At the DFT (r2SCAN) level, ordered KMoBr2.5Cl1.5 (C2) shows a largest atomic moment of 1.80 μB, a magnetisation of 0.00 T and a lead of parallel spins over the best other order of -483 meV per magnetic atom.
According to hybrid DFT (HSE06), kesterite copper zinc silicon sulfide (I-4) has a net magnetic moment of 0.00 μB per atom.
According to DD-RSH-CAM with spin-orbit coupling, K2As (R-3m) has a calculated excess of the least direct gap over the band gap by DD-RSH-CAM of 0.15 eV.
At the DFT-PBE level, CuNiS4 (P2/m) shows a formation energy of -0.18 eV per atom.
At the r2SCAN+U level, NiTe6O13 (R-3) shows a largest atomic moment of 1.72 μB, a magnetisation of 0.00 T and a lead of parallel spins over the best other order of -3 meV per magnetic atom.
At the DFT (r2SCAN) level, Li2Fe5S8 (P1) shows a calculated band gap of 0.50 eV.
At the diffusion Monte Carlo on cohesion (with LDA's fixed nodes) level, beta-zirconium nitride bromide shows a cohesive energy by diffusion Monte Carlo of 5.99 eV per atom.
At the hybrid DFT (HSE06) level, BaLu2O4 (Cmcm) shows a calculated least direct gap of 4.42 eV.
According to r2SCAN+U, cobaltic oxide (Co2O3) (Pbcn) has a density of 6.70 g/cm³ and an energy above competing phases of 93 meV/atom. As measured, Co2O3 (phase not stated) has a density of 5.18 g/cm³ (288 to 298 K).
According to r2SCAN+rVV10, Li2Zn(CO3)2 (R-3) has a net magnetic moment of 0.00 μB per atom.
At the DFT (r2SCAN) level, Ba2BiOsO6 (R-3) shows a formation energy of -2.05 eV per atom.
According to r2SCAN+U fit to orders, double perovskite strontium nickel molybdate (I4/m) (transition: Néel) has a Curie-Weiss temperature by the fit to orders of -75 K.
At the DFT (r2SCAN) level, Cu3Sn (P63/mmc) shows a shear modulus of 44 GPa and a Young's modulus of 119 GPa. Experimentally, Cu3Sn (Pmmn) has a shear modulus of 41.69 GPa (293 K, from Young's modulus and Poisson's ratio measured in compression). Experimentally, Cu3Sn (phase not stated) has a Young's modulus of 132 GPa.
According to DFT (r2SCAN), KRuIrSb2 (P4/nmm) has a formation energy of -0.29 eV per atom.
At the r2SCAN+rVV10 level, FeOCl·H2O (P21) shows a density of 2.62 g/cm³ and a cohesive energy of 3.98 eV/atom.
According to DFT-PBE, SbAsO3 (P21/c) has a density of 3.89 g/cm³ and a cohesive energy of 4.23 eV/atom.
According to DFT (r2SCAN), YRhGe (Pnma) has a Young's modulus of 157 GPa.
According to DFT (r2SCAN), Y2Fe2Br (P63/mmc) has a calculated band gap of 0.00 eV.
At the DFT (r2SCAN) level, HgFe(SCN)4 (I-4) shows a spin polarisation of a current along its best direction of 0.0 %, a largest altermagnetic splitting of 0.00 eV and a mean altermagnetic splitting of 0.000 eV.
According to DFT (r2SCAN), Pb2CdTeO6 (P21/c) has a formation energy of -1.26 eV per atom.
According to HSE06+D3, HfSnSe2S (Pmn21) has a calculated least direct gap of 1.14 eV, a density of 6.68 g/cm³ and an energy above competing phases of 20 meV/atom.
At the DFT (r2SCAN) level, HfNiGe (P63mc) shows a bulk modulus of 157 GPa.
According to r2SCAN+rVV10, Y2ScH3Te3 (P-6m2) has a net magnetic moment of 0.00 μB per atom.
According to DFT (r2SCAN), U2Ni3Si6 (Cmmm) has a net magnetic moment of 0.00 μB per atom.